DFT results

When Nb_Re in hexagonal ReO3 (space group P6322, #182) (+1.5% equibiaxial strain parallel to (0001), Nb doping level 8.33%) is calculated with DFT-PBE, the density of states within about 0.4 eV of the Fermi level is 0.253 states/eV per atom.
We ran PW91 on the (11-20) trigonal Ga2AlP2As surface (space group P3m1, #156) (d_slab = 3.9 Å) and found that its ionization potential is 5.47 eV.
We ran r2SCAN+D4 on Si_N in tetragonal Li4NH (space group I41/a, #88) (1 of 10 replaced) and found that its net spin moment of the cell is 1 μB and its largest spin moment on one atom is 0.232 μB.
We ran WC on Pb_In in rhombohedral ordered In0.5Ga0.5P0.5Sb0.5 (space group R3m, #160) (1 of 7 replaced) (remark: doubtful: it includes the strain energy of another functional's geometry) and found that its substitution energy is 0.94 eV.
When Bi substituting for Ti in Ti2HfCN2 (space group P-3m1) (1 in 8) is calculated with rSCAN (remark: doubtful: it includes the strain energy of another functional's geometry), the substitution energy is 8.46 eV.
We ran DFT (LDA) on Ni_Ti in cubic SrTiO3 (space group Pm-3m, #221) (1 of 8 replaced) and found that its lattice constant a is 3.833 Å, its mean distance from the doped site to its 6 nearest neighbours is 1.870 Å and its change in volume per atom is -1.700 %.
We ran SCAN on orthorhombic CoNi4Si5 (space group Cmmm, #65) (remark: doubtful: it includes the strain energy of another functional's geometry) and found that its energy of formation is -0.34 eV per atom.
We ran HSE06@PBE on the (010) monoclinic AgBi2S3Br surface (space group P21/m, #11) (d_slab = 4.0 Å) and found that its computed smallest direct gap is 2.405 eV.
We ran DFT-PBE on InGaS3 (space group R32) and found that its bulk modulus is 76 GPa.
We ran DFT-PBEsol on ilmenite CdSnO3 (space group R-3) and found that its bulk modulus is 132 GPa. As measured, CdSnO3 (phase not stated) has a bulk modulus of 185 GPa.
When Mg2SiO4 (space group Fd-3m) is calculated with DFT-PBE, the shear modulus (Hill average) is 113.0 GPa, the Young's modulus (Hill average) is 276.2 GPa, the elastic constant C11 is 301.5 GPa, the elastic constant C12 is 97.96 GPa and the elastic constant C44 is 121.1 GPa. Experimentally, it has a shear modulus of 119 GPa (ringwoodite, anhydrous), a C11 of 327 GPa (ringwoodite, single crystal, 298 K, adiabatic), a C12 of 112 GPa (ringwoodite, single crystal, 298 K, adiabatic) and a C44 of 126 GPa (ringwoodite, single crystal, 298 K, adiabatic). Experimentally, Mg2SiO4 (orthorhombic, Pnma) has a Young's modulus of 201 GPa (293 K, polycrystal average from single-crystal data).
We ran DFT (r2SCAN) on hexagonal IrAg (space group P-6m2, #187) and found that its density of states within about 0.4 eV of the Fermi level is 0.975 states/eV per atom.
We ran SCAN on GeSiN2O (space group Cm) and found that its computed band gap is 4.16 eV.
We ran DFT (LDA) on a sheet of monoclinic ordered W0.5Mo0.5S2 (space group Pm, #6) (1-layer slab) and found that its ionization potential is 6.07 eV.
We ran DFT-PBEsol on Cl_S (site 3 of 3) in monoclinic ordered ZnS0.75Se0.25 (space group Pm, #6) (dopant: Cl, 16.7%) and found that its lattice constant a is 6.325 Å, its lattice constant b is 3.877 Å, its lattice constant c is 6.741 Å, its mean distance from the doped site to its 4 nearest neighbours is 2.541 Å and its change in volume per atom is 3.571 %.
When the (0001) hcp Ir surface (d_slab = 11.1 Å) is calculated with DFT (r2SCAN), the work function is 5.64 eV. In experiments on Ir (phase not stated), the work function is 5.4 eV (zero-temperature intercept of linear fit in T).
When neutral Va_S in trigonal ordered Hf0.5Zr0.5S0.5Se1.5 (space group P3m1, #156) ((0001)-oriented, in-plane biaxial strain of +0.75%, supercell size 24 atoms) is calculated with PBE+D3(BJ) (remark: doubtful: the moment doesn't fit the electron count, so bands are partly filled on this k-mesh), the net spin moment of the cell is 1.008 μB and the largest spin moment on one atom is 0.127 μB.
We ran DFT (LDA) on a (100) film of Pt2Pd3 (~8 Å thick ({211} of the parent cubic lattice)) and found that its work function is 5.36 eV.
When a sheet of monoclinic ordered Hf0.5Zr0.5S1.5Te0.5 (space group Cm, #8) (number of layers: 5) is calculated with r2SCAN+D3(BJ) (remark: doubtful), the electron affinity is 5.09 eV.
When the (001) monoclinic GeSi2 surface (space group C2/m, #12) (hydrogen-terminated film, 10.0 Å thick) is calculated with DFT-PBEsol, the distance between the film's outermost nuclei other than H is 9.692 Å and the shortest distance between two atoms other than H is 2.344 Å.
When C substituting for N in Cu2NF (space group P-4m2) (25% C) is calculated with PBE+D3(BJ), the density of states within about 0.4 eV of the Fermi level is 0.334 states/eV per atom.
When neutral Al_Sb in trigonal AlSb (space group P3m1, #156) ((0001)-oriented, in-plane biaxial strain of +1%, supercell size 36 atoms) is calculated with HSEsol (remark: doubtful), the computed widest gap near the Fermi level is 0.646 eV and the net spin moment of the cell is 2 μB. When undoped AlSb (phase not stated) is measured, the band gap is 1.6 eV (indirect, conduction minimum at X).
We ran DFT-PBE on the (100) α-MoGe2 surface (d_slab = 12.6 Å) and found that its work function is 4.60 eV.
We ran optB88-vdW on As_Se in trigonal MoReS3Se (space group P3m1, #156) (1 of 4 replaced) (remark: doubtful: the cells may differ in a second way, such as a distortion that only some of them made, so their differences needn't come from the stated change) and found that its density of states within about 0.4 eV of the Fermi level is 0.272 states/eV per atom.
We ran DFT-PBEsol on Si3C2Ge (space group P21) and found that its mean distance from Ge to its 4 nearest neighbours is 2.325 Å.
When monoclinic ordered Ga0.2Al0.4In0.4Sb (space group Cm, #8) is calculated with r2SCAN+D3(BJ) (remark: doubtful: it includes the strain energy of another functional's geometry), the energy of formation is -0.22 eV per atom.
When the (11-20) rhombohedral Ba2OS surface (space group R-3m, #166) (d_slab = 4.1 Å) is calculated with HSEsol, the computed smallest direct gap is 3.142 eV.
We ran DFT (r2SCAN) on a neutral Cd-on-Mg antisite in MgCdSe2 (space group R3m) (28-atom cell) and found that its computed widest gap near the Fermi level is 1.786 eV and its computed gap between filled and empty levels is 1.786 eV.
When the (0001) trigonal Pt2Rh surface (space group P-3m1, #164) (d_slab = 20.4 Å) is calculated with WC, the work function is 5.60 eV.
When cubic EuB6 (space group Pm-3m, #221) is calculated with PBE+D3(BJ)+U, the net moment is 1.00 μB per atom. As measured, it has a saturation moment per atom of 1 μB (cubic hexaboride).
We ran revPBE on a (100) film of ordered Hf0.5Ti0.5Si (roughly 7 angstroms thick, using the ordered phase's crystallographic axes, outermost titanium atoms replaced by niobium) and found that its density of states within about 0.2 eV of the Fermi level is 0.653 states/eV per atom.
We ran DFT-PBE on the (001) surface of MoAl12 (space group Im-3) (3.8 Å film) and found that its surface energy is 1.22 J/m².